| compound | space group | case | method | remark | result | measured |
|---|---|---|---|---|---|---|
| Mo1 S4 W1 | Pmmn, No. 59 | 2D form, 1L | DFT (LDA) | - | computed band gap 1.8 eV | Mo1 S4 W1 (alloy, P63/mmc): optical gap = 1.87 eV (1 layer, reflectance contrast at room temperature) |
| Al8 Ca1 Sr1 Zr2 | Cm, No. 8 | neutral aluminum-on-zirconium antisite defect (next to 12 Al, 1 Sr and 3 Zr), supercell size: 36 atoms, reference: pure elements | DFT-PBEsol | - | defect formation energy 2.0 eV | - |
| Cl1 Cs2 P1 Rb2 | R-3m, No. 166 | selenium atom occupying a chlorine lattice site, 1/4 substitution | DFT-PBEsol | - | computed widest gap near the Fermi level 0.229 eV; computed gap between filled and empty levels 0.000 eV | - |
| AlGa3N4 | Pm-3m | - | DFT (LDA) | doubtful | mean electronic relative permittivity 7.429; long-wavelength refractive index (mean over directions) 2.726 | - |
| InGaS2 | P-3m1 | sheet, 3 layers | PBE+D3(BJ) | - | computed band gap 1.4 eV | - |
| O4 Ta1 Ti1(0 1 0) surface | Cmmm, No. 65 | 3.4 Å thin film | vdW-DF-C09 | - | net moment 0.2 μB/atom | - |
| Ga2AlPAs2 | Imm2 | (010) surface, 18.0 Å film | PBEsol+D3(BJ) | - | electron affinity 4.4 eV | - |
| Br4 Cd3 Cl2 | P-1, No. 2 | 2D form, 1L | rev-vdW-DF2 | - | mean electron mass 0.39 m_e | - |
| TaAsP | C2/m | - | PET-OMat-S (machine-learned potential) | without LO-TO splitting | top optical phonon 334 cm-1 | - |
| Cd1 Mg1 S1 Se1 | Pmm2, No. 25 | - | DFT (r2SCAN) | - | computed widest gap near the Fermi level 2.170 eV; computed gap between filled and empty levels 2.170 eV | - |
| Hf3 O8 Zr1 | P1, No. 1 | - | DFT-PBEsol | - | mean distance from Zr to its 7 nearest neighbours 2.154 Å | - |
| Al1 Si2 Y2 | Immm, No. 71 | gallium atom occupying a silicon lattice site, 16.7% Ga-doped | DFT (r2SCAN) | doubtful: the k-mesh, or the interpolation on it, may be too coarse | lattice constant b 5.747 Å; mean distance from the doped site to its 3 nearest neighbours 2.564 Å; change in volume per atom 1.262 % | - |